Simulation summary

With r2SCAN meta-GGA, we obtain for GeSi2O6 (space group C2) (+1.5% uniaxial strain along [001]) (remark: doubtful) a hole effective mass m_h* harmonically averaged over directions of 3.663 m₀.

With GGA-PBE, we obtain for WMoAl₄ (space group F222) a ρ_calc of 6.949 g cm⁻³, a mean NN distance of 2.652 Å, a cell length a of 4.954 Å, a b-axis length of 8.343 Å, a c of 8.967 Å and an average distance from the W site to its 10 nearest neighbors of 2.753 Å.

Calculations on a two-dimensional structure of As₂S₃ (uniaxial ΔL/L_0 = -1% along the in-plane direction orthogonal to a shortest lattice vector) with GGA-PBEsol yield a cell length a of 4.160 Å, a b-axis length of 11.28 Å, a mean NN distance of 2.268 Å, a thickness between the outermost atoms of 2.672 Å, a shortest S–neighbor distance in the first coordination shell of 2.259 Å and a longest S bond length in the first coordination shell of 2.305 Å.

Calculations on PbRhAs₂ (space group R3m) (under an applied pressure of 4 GPa) with GGA-PBE (remark: doubtful: it relaxed to a cell whose proportions differ from the given one's by over 8%) yield a volume of 25 A^3/atom.

With GGA-PBE, we obtain for PtCu2Ga2 (space group R3m) (on the lattice of PtCu2Al2) a mean NN distance of 2.597 Å and an average distance from the Ga site to its 12 nearest neighbors of 2.715 Å.

With r2SCAN meta-GGA, we obtain for a two-dimensional structure of SnO (using the PbO cell parameters) an electron affinity χ of 2.7 eV.

Calculations on Ta₃W₂C₅ (space group C2/m) ((001)-plane biaxial strain: -4.5%) with GGA-PBE yield a density of electronic states g(E) within roughly 0.2 eV on either side of the Fermi level of 0.357 states/eV per atom.

Calculations on PbSiP₂ (space group R3m) with rev-vdW-DF2 yield a volume of 26 A^3/atom.

With GGA-PBE, we obtain for TiRu₂Al (space group P4/mmm) ([001] axis strained by +3%, remaining dimensions unchanged) a density of electronic states g(E) within roughly 0.2 eV on either side of the Fermi level of 0.648 states/eV per atom, a mean Fermi velocity ⟨v_F⟩ of 3.728 10⁵ m/s, a strain energy of 13.44 meV/atom and a longitudinal stress in uniaxial tension (+) or compression (−) of 9.711 GPa.

When HfTiO4 (orthorhombic alpha-PbO2 type, disordered, Pbcn) is measured, the formation enthalpy is -2034 kJ/mol (powder, 298 K, oxide-melt solution calorimetry with tabulated oxide enthalpies). With MS2, we obtain for HfTiO₄ (space group P-4m2) (remark: doubtful: it includes the strain energy of another functional's geometry) a formation energy per atom of -3.3 eV atom⁻¹.

Calculations on NbSbBr (space group P3m1) ((0001)-plane biaxial strain: -0.5%) with WC yield a density of electronic states g(E) within roughly 0.2 eV on either side of the Fermi level of 0.626 states/eV per atom and a mean Fermi velocity ⟨v_F⟩ of 3.769 10⁵ m/s.

Calculations on β-Ge₃N₄ (space group P6₃/m) ((0001)-plane biaxial strain: -3.6%) with WC yield a volume of 12 A^3/atom.

Calculations on Sr₃Fe₂O₅Br₂ (space group I4/mmm) (uniaxial strain ε = +2.25% along [001]) with PBE+D3(BJ) yield an average lateral strain of -0.246 %.

Calculations on LaPtSb (space group P-6m2) with PET-MAD-S 1.6 (machine-learned potential) yield a volume of 26 A^3/atom.

With GLLB-SC, we obtain for a sheet of SnGeTe2 a computed band gap of 1.3 eV.

With vdW-DF, we obtain for a sheet of AuBr an electron affinity χ of 5.7 eV.

Calculations on Pb7S4Se3 (space group R-3m) (R-3m order with 43% unlike pairs) with AM05 yield a ΔE relative to the R-3m ordered structure (29% unlike pairs) of 0.026 meV/atom.

With PET-OMAD-S (machine-learned potential), we obtain for B2 ZrRu ((001)-plane biaxial strain: +1.2%) (remark: without LO-TO splitting) an ω_max(Γ) of 173 cm⁻¹.

With HSE06 hybrid DFT, we obtain for BeZnO2 (space group P3m1) a computed band gap of 3.8 eV.

With PBE0@PBE, we obtain for ZnCl2 (space group Pna21) a computed minimum vertical band gap of 6.417 eV.

Calculations on MoNiSi₂ (space group P2₁) with GGA-PBEsol yield a volume of 13 A^3/atom.

Calculations on VSnSe₄ (space group P-3m1) ((0001)-plane biaxial strain: -2.4%) with DFT-LDA yield a magnetic moment per atom of 0.2 μ_B/atom.

With PET-OMAD-S (machine-learned potential), we obtain for Hg₆S₃Te₂Se (space group P31m) (using the Cd₆S₃Te₂Se cell parameters) a lowest optical phonon frequency at Γ (imaginary shown as negative) of 11.54 cm⁻¹.

With GGA-PBE, we obtain for Zn₂GeSiN₄ (space group Pc) ([001] axis strained by -1.5%, remaining dimensions unchanged) an average electron effective mass of 0.26 m₀.

With GGA-PBE, we obtain for Ni2ZnSn6 (space group P4/mbm) a formation energy per atom of 0.0 eV atom⁻¹.

Calculations on Ni₃Au₂Cd₃ (space group Pmmm) ((001) biaxial strain, ε_∥ = +1.6%, ε_⊥ = 0) with GGA-PBE (remark: without LO-TO splitting) yield an ω_max(Γ) of 175 cm⁻¹.

Calculations on Ta₂NbC₃ (space group P-3m1) (under an applied pressure of 1.5 GPa) with PET-MAD-S 1.6 (machine-learned potential) yield a volume of 11 A^3/atom.

With PET-OMat-S (machine-learned potential), we obtain for Ge₂SSe (space group Pmn2₁) (remark: doubtful: it includes the strain energy of another functional's geometry) a formation energy per atom of -0.2 eV atom⁻¹.

Calculations on InGa₂AlSb₄ (space group Pmm2) (uniaxial strain ε = -1% along [100]) with r2SCAN meta-GGA yield a longest In bond length in the first coordination shell of 2.800 Å and an average lateral strain of 0.234 %.

With GGA-PBE, we obtain for ReW₂O₉ (space group P-3m1) (uniaxial strain ε = -2% along [11-20]) a density of electronic states g(E) within roughly 0.4 eV on either side of the Fermi level of 0.140 states/eV per atom, a strain energy of 3.890 meV/atom and a longitudinal stress in uniaxial tension (+) or compression (−) of -4.419 GPa.

Calculations on HfTi₃Si₄ (space group Pm) with GGA-PBEsol yield a density of electronic states g(E) within roughly 0.2 eV on either side of the Fermi level of 0.303 states/eV per atom.

With RPBE, we obtain for FePtNi₂ (space group P3m1) a formation energy per atom of 0.0 eV atom⁻¹.